Relaxed structures from a DFT study of Br on Sb's site in GaSb (F-43m)

They can include metastable forms and reference structures, such as a clean host or a free molecule. Learned potentials proposed many of the starting structures, and made any amorphous part.

A periodic cell (BrGa27Sb26, charge +1, net moment 1 μB), relaxed in HSE06:
54
Lattice="9.157 0 -9.157 0 9.157 -9.157 9.157 9.157 0" pbc="T T T"
Br 10.679 10.59 -16.803
Sb 13.749 13.754 -16.769
Sb 16.782 16.779 -16.752
Sb 10.653 7.626 -13.728
Sb 7.619 10.677 -13.721
Sb 13.745 10.725 -13.729
Sb 16.787 13.746 -13.73
Sb 10.703 13.757 -13.723
Sb 13.741 16.799 -13.733
Ga 6.109 6.117 -12.208
Ga 9.159 9.172 -12.194
Ga 12.203 12.217 -12.19
Sb 10.667 4.599 -10.696
Sb 7.633 7.642 -10.686
Sb 13.733 7.636 -10.683
Sb 4.593 10.675 -10.696
Sb 10.689 10.687 -10.676
Sb 16.782 10.723 -10.691
Sb 7.633 13.736 -10.682
Sb 13.744 13.745 -10.687
Sb 10.717 16.779 -10.691
Ga 9.159 6.125 -9.157
Ga 6.123 9.17 -9.16
Ga 12.21 9.155 -9.155
Ga 9.155 12.205 -9.161
Ga 12.205 15.235 -9.15
Ga 6.089 3.057 -9.145
Sb 4.588 7.625 -7.667
Sb 7.619 4.6 -7.649
Sb 10.685 7.638 -7.63
Sb 7.639 10.685 -7.629
Sb 13.731 10.684 -7.633
Sb 10.684 13.72 -7.632
Ga 6.094 0.014 -6.101
Ga 3.056 3.045 -6.103
Ga 6.095 6.109 -6.094
Ga 12.214 6.126 -6.103
Ga 9.16 9.155 -6.107
Ga 6.127 12.216 -6.114
Ga 9.168 15.235 -6.109
Ga 9.053 3.147 -6.004
Ga 3.148 9.051 -6.014
Sb 4.574 4.578 -4.584
Sb 7.632 7.636 -4.585
Sb 10.682 10.683 -4.585
Ga 3.057 0.012 -3.066
Ga 0.014 3.058 -3.07
Ga 6.102 3.068 -3.054
Ga 3.066 6.109 -3.061
Ga 6.106 9.143 -3.053
Ga 9.142 6.111 -3.047
Ga 3.152 3.142 -0.102
Ga 9.068 9.053 -0.09
Ga 6.112 6.111 -0.015

A periodic cell (BrGa27Sb26), relaxed in HSE06:
54
Lattice="9.157 0 -9.157 0 9.157 -9.157 9.157 9.157 0" pbc="T T T"
Br 10.701 10.686 -16.77
Sb 13.727 13.738 -16.822
Sb 16.782 16.785 -16.756
Sb 13.723 10.695 -13.753
Sb 10.649 13.737 -13.751
Sb 10.654 7.628 -13.741
Sb 7.602 10.678 -13.715
Sb 16.776 13.721 -13.741
Sb 13.72 16.767 -13.749
Ga 9.143 9.156 -12.204
Ga 12.184 12.214 -12.229
Ga 15.257 15.256 -12.216
Sb 10.696 4.583 -10.686
Sb 7.635 7.612 -10.686
Sb 13.729 7.632 -10.696
Sb 4.602 10.677 -10.712
Sb 10.679 10.682 -10.691
Sb 16.781 10.706 -10.689
Sb 7.625 13.742 -10.691
Sb 13.73 13.722 -10.7
Sb 10.709 16.784 -10.689
Ga 9.163 6.092 -9.153
Ga 6.118 9.155 -9.177
Ga 12.208 9.154 -9.166
Ga 9.146 12.204 -9.172
Ga 12.208 15.231 -9.163
Ga 6.099 3.062 -9.146
Sb 4.579 7.626 -7.669
Sb 7.625 4.586 -7.621
Sb 10.679 7.636 -7.637
Sb 7.628 10.681 -7.639
Sb 13.731 10.679 -7.636
Sb 10.678 13.719 -7.638
Ga 6.082 6.109 -6.111
Ga 12.193 6.085 -6.123
Ga 3.089 9.07 -6.077
Ga 9.151 9.153 -6.109
Ga 15.242 9.156 -6.091
Ga 6.093 12.213 -6.133
Ga 12.209 12.199 -6.104
Ga 9.155 15.231 -6.105
Ga 9.062 3.057 -6.05
Sb 4.569 4.583 -4.587
Sb 7.619 7.632 -4.588
Sb 10.679 10.679 -4.582
Ga 0.012 3.061 -3.056
Ga 6.096 3.064 -3.062
Ga 3.046 6.109 -3.073
Ga 6.097 9.155 -3.062
Ga 12.221 9.156 -3.069
Ga 9.146 6.115 -3.049
Ga 3.117 3.057 -0.091
Ga 9.094 9.076 -0.06
Ga 6.113 6.117 -0.012

A periodic cell (BrGa27Sb26, charge +2), relaxed in DD-RSH-CAM:
54
Lattice="9.157 0 -9.157 0 9.157 -9.157 9.157 9.157 0" pbc="T T T"
Br 10.685 10.593 -16.816
Sb 13.764 13.757 -16.732
Sb 16.783 16.772 -16.749
Sb 10.647 7.615 -13.728
Sb 7.617 10.65 -13.721
Sb 13.762 10.748 -13.713
Sb 10.745 13.763 -13.703
Sb 16.79 13.762 -13.73
Sb 13.747 16.804 -13.729
Ga 6.107 6.123 -12.211
Ga 9.171 9.171 -12.186
Ga 12.21 12.209 -12.161
Sb 10.635 4.592 -10.708
Sb 7.626 7.646 -10.693
Sb 13.729 7.635 -10.677
Sb 4.59 10.646 -10.698
Sb 10.688 10.681 -10.666
Sb 16.772 10.738 -10.703
Sb 7.635 13.725 -10.677
Sb 13.743 13.762 -10.685
Sb 10.723 16.768 -10.694
Ga 9.155 6.142 -9.165
Ga 12.205 9.15 -9.154
Ga 9.153 12.199 -9.16
Ga 15.217 12.201 -9.156
Ga 6.129 9.166 -9.149
Ga 12.192 15.226 -9.141
Sb 7.604 4.595 -7.69
Sb 4.59 7.609 -7.672
Sb 10.683 7.634 -7.633
Sb 7.645 10.679 -7.629
Sb 13.716 10.678 -7.635
Sb 10.684 13.701 -7.631
Ga 3.059 3.046 -6.1
Ga 6.106 6.104 -6.086
Ga 12.216 6.148 -6.103
Ga 9.162 9.152 -6.112
Ga 15.239 9.17 -6.12
Ga 6.154 12.212 -6.107
Ga 9.178 15.229 -6.122
Ga 9.014 3.228 -5.954
Ga 3.193 9.042 -5.971
Sb 4.573 4.575 -4.583
Sb 7.638 7.636 -4.589
Sb 10.681 10.68 -4.599
Ga 6.101 3.074 -3.051
Ga 3.072 6.107 -3.051
Ga 9.131 6.108 -3.052
Ga 6.107 9.131 -3.052
Ga 12.197 9.167 -3.081
Ga 9.163 12.205 -3.097
Ga 3.183 3.198 -0.125
Ga 9.039 9.048 -0.126
Ga 6.107 6.108 -0.023

A periodic cell (BrGa27Sb26, charge +1, net moment 1 μB), relaxed in DD-RSH-CAM:
54
Lattice="9.157 0 -9.157 0 9.157 -9.157 9.157 9.157 0" pbc="T T T"
Br 10.676 10.596 -16.805
Sb 13.751 13.754 -16.764
Sb 16.782 16.776 -16.749
Sb 10.654 7.625 -13.728
Sb 7.626 10.676 -13.724
Sb 13.746 10.727 -13.727
Sb 16.79 13.748 -13.73
Sb 10.71 13.756 -13.719
Sb 13.743 16.799 -13.731
Ga 6.108 6.117 -12.21
Ga 9.16 9.173 -12.193
Ga 12.206 12.218 -12.185
Sb 10.665 4.596 -10.693
Sb 7.63 7.641 -10.688
Sb 13.732 7.632 -10.684
Sb 4.59 10.675 -10.691
Sb 10.69 10.685 -10.673
Sb 16.782 10.722 -10.691
Sb 7.632 13.729 -10.683
Sb 13.744 13.749 -10.684
Sb 10.72 16.775 -10.692
Ga 9.156 6.129 -9.16
Ga 6.123 9.171 -9.16
Ga 12.21 9.153 -9.157
Ga 9.153 12.206 -9.162
Ga 15.243 12.214 -9.148
Ga 12.202 15.235 -9.147
Sb 7.621 4.596 -7.653
Sb 4.588 7.623 -7.667
Sb 10.685 7.636 -7.632
Sb 7.642 10.683 -7.628
Sb 13.728 10.682 -7.634
Sb 10.685 13.712 -7.63
Ga 6.093 0.017 -6.102
Ga 3.057 3.046 -6.101
Ga 6.093 6.109 -6.096
Ga 12.214 6.131 -6.102
Ga 9.159 9.153 -6.107
Ga 6.131 12.218 -6.112
Ga 9.171 15.237 -6.111
Ga 9.067 3.148 -6.015
Ga 3.138 9.065 -6.024
Sb 4.574 4.577 -4.584
Sb 7.631 7.631 -4.586
Sb 10.681 10.681 -4.588
Ga 3.055 0.014 -3.068
Ga 0.012 3.058 -3.072
Ga 6.1 3.066 -3.057
Ga 3.063 6.109 -3.062
Ga 6.106 9.142 -3.054
Ga 9.14 6.112 -3.046
Ga 3.138 3.139 -0.087
Ga 9.076 9.062 -0.083
Ga 6.113 6.112 -0.017

A periodic cell (BrGa27Sb26), relaxed in DD-RSH-CAM:
54
Lattice="9.157 0 -9.157 0 9.157 -9.157 9.157 9.157 0" pbc="T T T"
Br 10.704 10.692 -16.767
Sb 13.721 13.735 -16.82
Sb 16.783 16.784 -16.755
Sb 13.72 10.694 -13.756
Sb 10.649 13.734 -13.756
Sb 10.653 7.627 -13.739
Sb 7.605 10.676 -13.713
Sb 16.776 13.724 -13.742
Sb 13.719 16.762 -13.75
Ga 9.144 9.156 -12.2
Ga 12.184 12.218 -12.231
Ga 15.257 15.258 -12.216
Sb 10.693 4.581 -10.683
Sb 7.637 7.607 -10.685
Sb 13.728 7.628 -10.697
Sb 4.604 10.673 -10.71
Sb 10.681 10.682 -10.691
Sb 16.784 10.7 -10.685
Sb 7.625 13.739 -10.691
Sb 13.729 13.724 -10.7
Sb 10.71 16.783 -10.688
Ga 6.098 3.064 -9.15
Ga 9.164 6.096 -9.15
Ga 6.122 9.154 -9.177
Ga 12.21 9.158 -9.167
Ga 9.147 12.205 -9.172
Ga 12.206 15.232 -9.162
Sb 4.581 7.624 -7.671
Sb 7.628 4.583 -7.624
Sb 10.681 7.639 -7.637
Sb 7.63 10.68 -7.638
Sb 13.734 10.68 -7.635
Sb 10.681 13.713 -7.636
Ga 9.067 3.053 -6.059
Ga 6.08 6.108 -6.113
Ga 12.19 6.089 -6.125
Ga 3.079 9.076 -6.087
Ga 9.151 9.156 -6.106
Ga 15.241 9.156 -6.09
Ga 6.092 12.216 -6.133
Ga 12.21 12.197 -6.104
Ga 9.157 15.232 -6.108
Sb 4.568 4.582 -4.588
Sb 7.618 7.628 -4.59
Sb 10.679 10.679 -4.579
Ga 0.008 3.063 -3.056
Ga 6.094 3.068 -3.063
Ga 3.043 6.109 -3.074
Ga 9.146 6.117 -3.05
Ga 6.096 9.156 -3.063
Ga 12.221 9.156 -3.071
Ga 3.108 3.054 -0.088
Ga 6.112 6.118 -0.011
Ga 9.106 9.085 -0.049

A periodic cell (BrGa27Sb26, charge +1, net moment 1 μB), relaxed in r2SCAN+rVV10 with forces of up to 0.14 eV/Å left:
54
Lattice="9.157 0 -9.157 0 9.157 -9.157 9.157 9.157 0" pbc="T T T"
Br 10.747 10.652 -16.813
Sb 13.749 13.749 -16.777
Sb 16.777 16.782 -16.737
Sb 10.647 7.626 -13.732
Sb 7.616 10.667 -13.723
Sb 13.746 10.717 -13.725
Sb 16.782 13.742 -13.732
Sb 10.683 13.75 -13.726
Sb 13.73 16.785 -13.733
Ga 6.101 6.108 -12.207
Ga 9.148 9.16 -12.195
Ga 12.192 12.211 -12.194
Sb 10.669 4.587 -10.691
Sb 7.629 7.631 -10.682
Sb 13.72 7.625 -10.681
Sb 4.589 10.672 -10.693
Sb 10.679 10.678 -10.682
Sb 16.773 10.73 -10.696
Sb 7.619 13.722 -10.681
Sb 13.733 13.74 -10.688
Sb 10.718 16.779 -10.695
Ga 9.156 6.113 -9.157
Ga 6.119 9.165 -9.16
Ga 12.204 9.153 -9.155
Ga 9.155 12.204 -9.162
Ga 15.238 12.215 -9.142
Ga 12.201 15.235 -9.147
Sb 4.585 7.622 -7.663
Sb 7.616 4.595 -7.644
Sb 10.682 7.625 -7.633
Sb 7.636 10.68 -7.633
Sb 13.723 10.681 -7.63
Sb 10.68 13.718 -7.629
Ga 3.055 3.049 -6.099
Ga 6.087 6.103 -6.091
Ga 12.205 6.111 -6.106
Ga 9.164 9.153 -6.109
Ga 15.237 9.166 -6.093
Ga 6.124 12.209 -6.117
Ga 9.164 15.233 -6.106
Ga 9.05 3.13 -6.013
Ga 3.143 9.054 -6.017
Sb 4.57 4.575 -4.573
Sb 7.63 7.63 -4.591
Sb 10.682 10.683 -4.585
Ga 3.057 0.012 -3.068
Ga 0.013 3.058 -3.072
Ga 6.098 3.054 -3.058
Ga 3.054 6.105 -3.062
Ga 9.131 6.107 -3.039
Ga 6.103 9.131 -3.049
Ga 3.146 3.127 -0.093
Ga 9.05 9.046 -0.102
Ga 6.114 6.113 -0.014
